DFT results

Formula; Space group; Case; experimental value; Functional; Remark; Result
Ni5Al7; Pmm2; -; -; PBEsol+DMFT; -; "largest persistent d-electron local moment in the paramagnet 0.053 μ_B; largest instantaneous d-shell moment m_inst 0.972 μ_B; quasiparticle mass renormalization 1.167"
GeBi2Te4; R-3m; -; volume 29.61 Å³/atom (diffraction); r2SCAN+rVV10; -; atomic volume 32.6 Å³ per atom
PtAl2SnO6; R3; -; -; MACE-MPA-0 (machine-learned potential); without LO-TO splitting; ω_max(Γ) 644 cm⁻¹
GaRuMn2N; P4/mmm; -; -; DFT-LDA; -; "density of states within about 0.2 eV of the Fermi energy 0.706 states/eV per atom; degree of spin polarisation around E_F -30.47 %; largest atomic spin magnetic moment 1.206 μ_B; magnetocrystalline anisotropy energy (positive for an easy axis) 0.033 meV per atom; magnetocrystalline anisotropy energy density (positive for an easy axis) 0.473 MJ/m³; m_L (most magnetic element) 0.024 μ_B"
Au2Cu3Pd3; Cmmm; biaxial ε_∥ = -1%, (001) plane; -; MVS; -; density of states within about 0.2 eV of the Fermi energy 0.357 states/eV per atom
Ga2Te2ClBr; Cm; on the lattice of Al2Te2ClBr; -; vdW-DF-cx; -; direction-averaged hole mass m_h (harmonic mean) 0.436 mₑ
AlIn4P4Sb; Imm2; 1 GPa; -; r2SCAN meta-GGA; -; calculated band gap 0.77 eV
SrPtGa2Ge; I4mm; at 10 GPa; -; SevenNet-l3i5 (machine-learned potential); -; atomic volume 18.8 Å³ per atom